Simulation summary

Within PBEsol, CdDyCsSe3 (space group Cmcm) is found to have a volume of 30.5 Å^3/atom. Experimentally, it has a volume of 31.00 Å³/atom (153 K, diffraction).